{"formula": "CsK2Ag3Sb2", "sg": "R-3m", "xc": "r2SCAN+rVV10", "cell volume per atom [A^3/atom]": 31.7}
{"formula": "NbCo2Pt", "sg": "I4/mmm", "xc": "r2SCAN", "cell volume per atom [A^3/atom]": 13.9}
{"formula": "Zr2CN", "sg": "R-3m", "xc": "r2SCAN", "cell volume per atom [A^3/atom]": 12.6}
{"formula": "Ho4Ni3Bi4", "sg": "P-43m", "xc": "PBE", "cell volume per atom [A^3/atom]": 24.3}
{"formula": "InSe", "sg": "I4/mmm", "xc": "r2SCAN", "cell volume per atom [A^3/atom]": 25.0}
{"formula": "TiFeAl", "sg": "Cmcm", "xc": "PBE", "cell volume per atom [A^3/atom]": 14.1}
{"formula": "6H-CaAlSi", "xc": "r2SCAN", "cell volume per atom [A^3/atom]": 22.3}
{"formula": "NaZn2InS4", "sg": "R-3m", "xc": "r2SCAN+rVV10", "cell volume per atom [A^3/atom]": 20.1}
{"formula": "CsGaF4", "sg": "I41/a", "xc": "r2SCAN", "cell volume per atom [A^3/atom]": 20.2}
{"formula": "Sb2SeBr", "sg": "R-3m", "xc": "r2SCAN+rVV10", "cell volume per atom [A^3/atom]": 31.2}
{"formula": "NbIr", "sg": "Pmma", "xc": "r2SCAN", "cell volume per atom [A^3/atom]": 15.9, "experimental value": "NbIr (P4/mmm): volume = 15.68 Å³/atom (diffraction)"}
{"formula": "Na6AgCl8", "sg": "I4/mmm", "xc": "r2SCAN", "cell volume per atom [A^3/atom]": 23.3}
{"formula": "Ca2ThMn4Si4", "sg": "Immm", "xc": "r2SCAN", "cell volume per atom [A^3/atom]": 18.9}
{"formula": "RuVO5", "sg": "C2/c", "xc": "r2SCAN+U", "cell volume per atom [A^3/atom]": 13.2}
{"formula": "VFeSb", "sg": "F-43m", "xc": "PBE", "cell volume per atom [A^3/atom]": 16.2}
{"formula": "RbCo3H6", "sg": "C2/m", "xc": "r2SCAN", "cell volume per atom [A^3/atom]": 11.1}
{"formula": "RbCa(NH2)3", "sg": "C2/c", "xc": "r2SCAN", "cell volume per atom [A^3/atom]": 11.8}
{"formula": "BiSn2Se2I3", "sg": "P21/c", "xc": "r2SCAN+rVV10", "cell volume per atom [A^3/atom]": 33.9}
{"formula": "Al2Se3", "sg": "P61", "xc": "HSEsol", "cell volume per atom [A^3/atom]": 24.6, "experimental value": "Al2Se3 (Cc): volume = 24.63 Å³/atom (diffraction)"}
{"formula": "cubic K2GeF6", "xc": "r2SCAN", "cell volume per atom [A^3/atom]": 15.1, "experimental value": "K2GeF6 (P-3m1): volume = 14.13 Å³/atom (diffraction)"}
{"formula": "Fe(OH)2F", "sg": "Cm", "xc": "r2SCAN", "cell volume per atom [A^3/atom]": 10.1}
{"formula": "Ca2Pt3O8", "sg": "C2/m", "xc": "r2SCAN+U+rVV10", "cell volume per atom [A^3/atom]": 12.9, "experimental value": "Ca2Pt3O8 (R-3m): volume = 13.13 Å³/atom (diffraction)"}
{"formula": "ordered Ba0.5Sr1.5NbMoO6", "sg": "P-4", "xc": "r2SCAN+U", "cell volume per atom [A^3/atom]": 13.3}
{"formula": "BaB5C", "sg": "P4mm", "xc": "PBE", "cell volume per atom [A^3/atom]": 10.4}
{"formula": "Na3CuF4", "sg": "Cm", "xc": "r2SCAN+rVV10", "cell volume per atom [A^3/atom]": 12.6}
{"formula": "MnZr(BO3)2", "sg": "R-3", "xc": "PBE", "cell volume per atom [A^3/atom]": 10.6}
{"formula": "Cr2UO6", "sg": "P-31m", "xc": "r2SCAN+rVV10", "cell volume per atom [A^3/atom]": 11.0, "experimental value": "volume = 11.07 Å³/atom (diffraction)"}
{"formula": "lacunar spinel GaV4Se8", "sg": "F-43m", "xc": "PBE", "cell volume per atom [A^3/atom]": 20.6, "experimental value": "volume = 20.02 Å³/atom (diffraction)"}
{"formula": "β-WB", "sg": "Cmcm", "xc": "r2SCAN", "cell volume per atom [A^3/atom]": 10.3, "experimental value": "WB (I41/amd): volume = 10.27 Å³/atom (diffraction)"}
{"formula": "Cr2FeCoAs2", "sg": "I-42d", "xc": "r2SCAN", "cell volume per atom [A^3/atom]": 14.5}
{"formula": "Lu2YFe3Al3", "sg": "R-3m", "xc": "r2SCAN", "cell volume per atom [A^3/atom]": 17.7}
{"formula": "NaFeO3", "sg": "R-3", "xc": "PBEsol", "cell volume per atom [A^3/atom]": 10.9}